Computed values

| Crystal | Space group | measured | Method | Average volume per atom [Å^3/atom] |
|---|---|---|---|---|
| Ca4MgZn3 | I4/mmm | - | PBEsol | 25.0 |
| CuAgO2 | I4122 | CuAgO2 (R-3m): volume 12.39 Å³/atom (diffraction) | HSE06 | 12.8 |